Computed values

1. MoNb2O6 (space group #136): PET-OMat-S (machine-learned potential) (remark: doubtful: it relaxed to a cell whose proportions differ from the given one's by over 8%) V/N 12 Å^3/atom
2. PbO-type FeSe: rVV10 (remark: doubtful: the cells may be in different spin or electronic states, so their differences needn't come from the stated change) V/N 19 Å^3/atom [measured: volume 19.65 Å³/atom (293 K, diffraction)]
3. MoW7 (space group #12), +2.4% (001) biaxial strain: EAM (force field) V/N 16 Å^3/atom
4. double perovskite WNiBa2O6: PBEsol V/N 13 Å^3/atom [measured: volume 13.12 Å³/atom (diffraction)]
5. Ag6AsPO8 (space group #195), under 8 GPa: PBEsol V/N 13 Å^3/atom
6. Ga4NPSb2 (space group #160): PET-OMat-S (machine-learned potential) V/N 23 Å^3/atom
7. Ni2RuTa (space group #123): PBE V/N 13 Å^3/atom
8. TlRbO (space group #129): PBEsol V/N 31 Å^3/atom